DFT results

Task: estimate the DFT (LDA) result for cesium magnesium chloride (space group P63/mmc, hexagonal).
Answer: ΔHf -2.31 eV per atom

Q: What does DFT-r2SCAN give for Pb2CaWO6 (space group I4/m, tetragonal)?
A: The ΔHf is -2.15 eV per atom.

Task: estimate the DFT-PBE result for β-Cu2P2O7 (space group C2/m).
Answer: ΔHf -1.56 eV per atom

Q: What does DFT-r2SCAN give for Ni6CuAgAl8 (space group Cmmm) (remark: doubtful: it includes the strain energy of another functional's geometry)?
A: The ΔHf is -0.54 eV per atom.

Measurements on AlN (P63mc) find a formation enthalpy of -318 kJ/mol (298.15 K).
Task: estimate the DFT-PBEsol result for aluminum nitride (space group Fm-3m, cubic).
Answer: ΔHf -1.39 eV per atom

Q: What does DFT-PBE give for Sc2InN3 (space group P-3m1, trigonal) (remark: doubtful: it includes the strain energy of another functional's geometry)?
A: The ΔHf is -1.34 eV per atom.

When HfTiO4 (orthorhombic alpha-PbO2 type, disordered, Pbcn) is measured, the formation enthalpy is -2034 kJ/mol, or -3.513 eV/atom (powder, 298 K, oxide-melt solution calorimetry with tabulated oxide enthalpies).
Task: estimate the rSCAN result for HfTiO4 (space group Pmmm) (remark: doubtful: it includes the strain energy of another functional's geometry).
Answer: ΔHf -3.59 eV per atom

Q: What does PBE+D3(BJ) give for a sheet of InGaSe2 (space group P63mc) (1 layer)?
A: The ΔHf is -0.44 eV per atom.

Q: What does PET-OMat-S (machine-learned potential) give for NiFe (space group P-6m2, hexagonal)?
A: The ΔHf is 0.00 eV per atom.

Q: What does SevenNet-0 (machine-learned potential) give for Ru2PAs (space group Pmn21, orthorhombic)?
A: The ΔHf is -0.45 eV per atom.

Q: What does LAK give for In2AlGaSn8P4 (space group P-6m2, hexagonal) (remark: doubtful: it includes the strain energy of another functional's geometry)?
A: The ΔHf is 0.27 eV per atom.

Task: estimate the PET-OMat-S (machine-learned potential) result for Zr3C2N (space group P6322, hexagonal).
Answer: ΔHf -1.08 eV per atom

Q: What does SevenNet-0 (machine-learned potential) give for ScInGa2O6 (space group P-3m1, trigonal)?
A: The ΔHf is -2.24 eV per atom.

Q: What does PBE+D3 give for Al4As3PO16 (space group I-4, tetragonal)?
A: The ΔHf is -2.01 eV per atom.

When CuCl (zincblende, F-43m) is measured, the formation enthalpy is -134.7 kJ/mol (298 K).
Task: estimate the DFT-PBEsol result for wurtzite copper(I) chloride (space group P63mc, hexagonal) (remark: doubtful: it includes the strain energy of another functional's geometry).
Answer: ΔHf -0.40 eV per atom

Q: What does DFT-PBE give for TiVO4 (space group P21) (remark: doubtful: it includes the strain energy of another functional's geometry)?
A: The ΔHf is -2.66 eV per atom.

Task: estimate the DFT-PBE result for a sheet of Hf2VSe6.
Answer: ΔHf -1.08 eV per atom

Measurements on ZnSiP2 (I-42d) find a formation enthalpy of -123.9 kJ/mol.
Task: estimate the MACE-MPA-0 (machine-learned potential) result for zinc silicon phosphide (space group P3m1, trigonal).
Answer: ΔHf -0.21 eV per atom

Task: estimate the DFT-PBE result for RhCo (space group P-6m2, hexagonal) (remark: doubtful: it includes the strain energy of another functional's geometry).
Answer: ΔHf 0.06 eV per atom

Q: What does DFT-r2SCAN give for NbSe2 (space group P63/mmc) (remark: doubtful: it includes the strain energy of another functional's geometry)?
A: The ΔHf is -0.97 eV per atom.

Q: What does DFT-PBE give for Sn2GeSi (space group P-4m2, tetragonal) (remark: doubtful: it includes the strain energy of another functional's geometry)?
A: The ΔHf is 0.10 eV per atom.

Task: estimate the DFT-r2SCAN result for NaLiCu2TiSe4 (space group P-42m).
Answer: ΔHf -1.00 eV per atom

Task: estimate the PET-OMat-S (machine-learned potential) result for TaVP2 (space group C2, monoclinic).
Answer: ΔHf -0.82 eV per atom

Task: estimate the DFT-PBEsol result for Ga5AlPN2As3 (space group Pm, monoclinic).
Answer: ΔHf -0.20 eV per atom